NbMo7N8 [P3m1] was studied in DFT (PBEsol) (remark: doubtful: it includes the strain energy of another functional's geometry), where its formation energy from the elements equals -0.71 eV/atom.
AgCoTe4 [P2/m] was studied in DFT-LDA (remark: doubtful: it includes the strain energy of another functional's geometry), where its formation energy from the elements equals -0.06 eV/atom.
Al3GaO6 [R32] was studied in PBE+D3(BJ) (remark: doubtful: it includes the strain energy of another functional's geometry), where its formation energy from the elements equals -2.73 eV/atom.
YTaO4 (yttrium tantalate) [I-4m2] was studied in AM05, where its formation energy from the elements equals -3.16 eV/atom. Measurements on YTaO4 (M' monoclinic, P2/c) find a formation enthalpy of -2067 kJ/mol (powder, 298 K, oxide melt solution calorimetry with literature oxide enthalpies).
GePbSi14 [P-42m] was studied in MACE-MPA-0 (machine-learned potential), where its formation energy from the elements equals 0.10 eV/atom.
InGa2Sb3 [Imm2] was studied in r2SCAN meta-GGA, where its formation energy from the elements equals -0.23 eV/atom.
BiSbSTe2 [R3m] was studied in PBE+D3(BJ), where its formation energy from the elements equals -0.21 eV/atom.
Within DFT (PBEsol), CaO6Sn2Sr [P4/mmm] is found to have a formation energy from the elements of -2.27 eV/atom.